Calculated properties

DFT-LDA gives cubic SrSnO₃ a ν_VRH of 0.247, a longitudinal wave velocity of the polycrystalline aggregate of 6.861 km s⁻¹, a polycrystalline transverse sound velocity of 3.979 km s⁻¹ and a Debye temperature (elastic) of 556.1 K.
PBE+D3 gives Ag₂S (Pn3̄m) a ν_VRH of 0.492, a longitudinal wave velocity of the polycrystalline aggregate of 3.195 km s⁻¹, a polycrystalline transverse sound velocity of 0.389 km s⁻¹ and a Debye temperature (elastic) of 44.53 K. When Ag2S (α, monoclinic, P21/c) is measured, the Debye temperature is 70 K.
DFT (PBEsol) gives Ag (Fm-3m) a ν_VRH of 0.369, a longitudinal wave velocity of the polycrystalline aggregate of 3.931 km s⁻¹, a polycrystalline transverse sound velocity of 1.793 km s⁻¹ and a Debye temperature (elastic) of 235.7 K. In experiments on Ag (Fm-3m), the Poisson's ratio is 0.367 (isotropic), the longitudinal speed of sound is 3650 m/s (298 K), the transverse speed of sound is 1.59 km/s (polycrystal, 293 K) and the Debye temperature is 215 K (fcc).
DFT-LDA predicts that zinc-blende CdSe (F4̄3m) has a ν_VRH of 0.372, a longitudinal wave velocity of the polycrystalline aggregate of 3.705 km s⁻¹, a polycrystalline transverse sound velocity of 1.673 km s⁻¹ and a Debye temperature (elastic) of 186.5 K. Experiment gives CdSe (P63mc) a Poisson's ratio of 0.38 (polycrystal, 295 K, from pulse-echo speeds of sound), a longitudinal speed of sound of 3.86 km/s (single crystal, 300 K, piezoelectrically active mode), a transverse speed of sound of 1.622 km/s (polycrystal, 295 K, ultrasonic pulse-echo) and a Debye temperature of 181 K.
r2SCAN meta-GGA gives Sr6N2BiP (Fm-3m) a ν_VRH of 0.176, a longitudinal wave velocity of the polycrystalline aggregate of 4.691 km s⁻¹, a polycrystalline transverse sound velocity of 2.942 km s⁻¹ and a Debye temperature (elastic) of 320.4 K.
r2SCAN+D3(BJ) gives NaCl-type SrTe a ν_VRH of 0.236, a longitudinal wave velocity of the polycrystalline aggregate of 3.742 km s⁻¹, a polycrystalline transverse sound velocity of 2.198 km s⁻¹ and a Debye temperature (elastic) of 217.6 K.
DFT (PBEsol) predicts that SrCaHf₂O₆ (Fm3̄m) has a ν_VRH of 0.259, a longitudinal wave velocity of the polycrystalline aggregate of 6.574 km s⁻¹, a polycrystalline transverse sound velocity of 3.751 km s⁻¹ and a Debye temperature (elastic) of 518.9 K.
DFT-LDA predicts that ZnCNi₃ (Pm3̄m) has a ν_VRH of 0.369, a longitudinal wave velocity of the polycrystalline aggregate of 6.353 km s⁻¹, a polycrystalline transverse sound velocity of 2.893 km s⁻¹ and a Debye temperature (elastic) of 450.3 K.